First-principles data

compound  space group  lab value  method  V/N [Å³/atom]
Sr5Pt2Zn5  #12  -  r2SCAN  27
Rb3Ac3PuO8  R-3m  -  r2SCAN  22
C18H26N6O10  #2  -  r2SCAN+rVV10  8
LaTa4N6  #63  -  r2SCAN  12
Pa2VF11  #15  -  r2SCAN  16
RbRa2Fe2F9  #1  -  r2SCAN+U  16
Rh2MoGa  P4/mmm  -  r2SCAN  14
K3BiSe3  #198  volume = 32.79 Å³/atom (100 K, diffraction)  r2SCAN+rVV10  32